DFT results

Task: estimate the B3PW91 result for GaBPSb in P3m1 (+3% biaxial strain in the (0001) plane).
Answer: computed smallest direct gap 1.522 eV

Q: What does rSCAN give for B2NP in P3m1 (at 4.5 GPa)?
A: The computed smallest direct gap is 1.103 eV.

Q: What does GW (G₀W₀@PBE) give for c-BN (+3% uniaxial strain along [110])?
A: The computed smallest direct gap is 10.45 eV.
Experiment gives BN (hexagonal (h-BN), P63/mmc) a smallest direct gap of 6.4 eV (film, 300 K, photocurrent spectroscopy).

Task: estimate the WC result for LiAsF6 in R-3.
Answer: computed smallest direct gap 5.658 eV

Q: What does HSE give for GeSi3 in Fmm2?
A: The computed smallest direct gap is 0.919 eV.

Task: estimate the GW (G₀W₀@PBE) result for MgZnO2 in P-6m2.
Answer: computed smallest direct gap 3.777 eV
As measured, MgZnO2 (alloy, P63mc) has a band gap of 4.5 eV (film).

Q: What does HSE give for HfSiC2 in P3m1?
A: The computed smallest direct gap is 2.111 eV.

Q: What does GW (G₀W₀@PBE) give for antifluorite Li2Se (+2% uniaxial strain along [111])?
A: The computed smallest direct gap is 4.985 eV.

Task: estimate the GGA-PBEsol result for Sc2InN3 in I4/mmm (+1.2% uniaxial strain along [001]).
Answer: computed smallest direct gap 0.475 eV

Task: estimate the GW (G₀W₀@PBE) result for RbH in Fm-3m (on the lattice of CsH).
Answer: computed smallest direct gap 5.275 eV
In the lab, unstrained RbH (Fm-3m) shows a band gap of 4.91 eV (powder, optical transmission).

Task: estimate the GGA-PBE result for GaAs (+1.5% uniaxial strain along [001]) (remark: doubtful: the gap is so narrow that the bands may be crossed or inverted).
Answer: computed smallest direct gap 0.062 eV
In the lab, unstrained GaAs (zincblende, F-43m) shows a band gap of 1.42 eV (298 K).

Task: estimate the GW (G₀W₀@PBE) result for AlAs (+1.6% biaxial strain in the (111) plane, other dimensions held).
Answer: computed smallest direct gap 2.564 eV
Experimentally, unstrained AlAs (zincblende, F-43m) has a smallest direct gap of 3.0 eV.

Q: What does GW (G₀W₀@PBE) give for rock-salt NaBr in Fm-3m?
A: The computed smallest direct gap is 6.646 eV.
Measurements on NaBr (Fm-3m) find a band gap of 7.5 eV (NaCl structure, approximate value).

Task: estimate the revPBE result for InGaN2 in R3m.
Answer: computed smallest direct gap 0.289 eV
Experimentally, In0.5Ga0.5N (alloy, wurtzite, P63mc) has a band gap of 1.75 eV (film, 295 K, optical absorption).

Q: What does HSE06@PBE give for NaCl (at 8 GPa)?
A: The computed smallest direct gap is 7.436 eV.
In the lab, NaCl (Fm-3m) at ambient pressure shows a band gap of 9.1 eV.

Q: What does GW (G₀W₀@PBEsol) give for zinc-blende SiGe (-1% biaxial strain in the (001) plane)?
A: The computed smallest direct gap is 2.647 eV.

Q: What does SCAN give for wurtzite CdS in P6_3mc (at 4 GPa)?
A: The computed smallest direct gap is 1.706 eV.
Experiment gives CdS (wurtzite, P63mc) at ambient pressure a band gap of 2.42 eV (at Γ).

Q: What does r2SCAN+rVV10 give for α-Mg3Sb2?
A: The computed smallest direct gap is 1.666 eV.

Task: estimate the GGA-PBEsol result for wurtzite BP.
Answer: computed smallest direct gap 2.690 eV
In the lab, BP (F-43m) shows a smallest direct gap of 4.25 eV (film, photo- and electroreflectance).

Q: What does HSE06@PBE give for GaAl2P3 in I-4m2?
A: The computed smallest direct gap is 2.603 eV.

Q: What does GGA-PBEsol give for clausthalite (PbSe) (+1.2% uniaxial strain along [001])?
A: The computed smallest direct gap is 0.203 eV.
In experiments on unstrained PbSe (rocksalt, Fm-3m), the smallest direct gap is 0.29 eV (300 K, direct).

Task: estimate the GW (G₀W₀@PBE) result for Al2NP in Pmc2_1.
Answer: computed smallest direct gap 1.737 eV

Task: estimate the HSE06@PBE result for H2CdO2 in P-3m1 (+2% biaxial strain in the (0001) plane).
Answer: computed smallest direct gap 3.613 eV

Task: estimate the PBE0@PBE result for wurtzite MgSe in P6_3mc.
Answer: computed smallest direct gap 4.255 eV
Measurements on MgSe (zincblende, F-43m) find a band gap of 4.0 eV.